Calculated properties

rev-vdW-DF2 run on Re2S4Se2V, two-dimensional structure, biaxially strained in plane by +1% finished: calculated band-gap energy = 0.00 eV
DFT-PBE run on monoclinic AlNbO4 finished: calculated band-gap energy = 3.59 eV
DFT-r2SCAN run on rock-salt BrK (Fm-3m, No. 225) finished: calculated band-gap energy = 5.07 eV; vs experimental value: band gap = 7.5 eV (rock-salt, approximate)
HSEsol run on O4TiZr (Pmn2_1, No. 31) finished: calculated band-gap energy = 3.60 eV; vs experimental value: O4TiZr (alloy, Pbcn): band gap = 3.65 eV (diffuse reflectance at room temperature)
revPBE run on CdZnO2 (P3m1), +0.75% biaxial strain in the (0001) plane finished: calculated band-gap energy = 0.15 eV
DFT-PBEsol run on O3PbZr (P4mm, No. 99) finished: calculated band-gap energy = 2.12 eV
DFT-PBEsol run on ClLiNiO6 (P312, No. 149), +2% (11-20) biaxial strain finished: calculated band-gap energy = 1.05 eV
GLLB-SC run on ZrSnS4, sheet, +0.75% uniaxial strain in its plane, at right angles to a shortest lattice vector finished: calculated band-gap energy = 1.13 eV
rev-vdW-DF2 run on PtSSe, two-dimensional structure finished: calculated band-gap energy = 1.49 eV
HSE03 run on SSe3SnZr, two-dimensional structure, uniaxial Δa/a_0 = +1.2%, with a the shortest lattice vector (remark: doubtful: the run may have ended in a false, metastable or unconverged electronic or spin state) finished: calculated band-gap energy = 0.00 eV
rVV10 run on Mn2SSe (P4mm, No. 99), +1.5% (001) biaxial strain, out-of-plane dimension fixed finished: calculated band-gap energy = 0.62 eV
DFT-r2SCAN run on C3Ge2Si4Sn (P3m1, No. 156), at a pressure of 5 GPa finished: calculated band-gap energy = 0.00 eV
DFT-r2SCAN run on ZnB4Ge (Pmmm), at 6 GPa finished: calculated band-gap energy = 0.00 eV
PW91 run on CNZr2 (R-3m, No. 166), +1.5% (0001) biaxial strain, out-of-plane dimension fixed finished: calculated band-gap energy = 0.00 eV
DFT-PBEsol run on Re4V (Fmmm, No. 69) finished: calculated band-gap energy = 0.00 eV
optB88-vdW run on HgPSe3 (C2/m), +2% biaxial strain in the (001) plane (remark: doubtful: so small a gap may close between the k-points) finished: calculated band-gap energy = 0.02 eV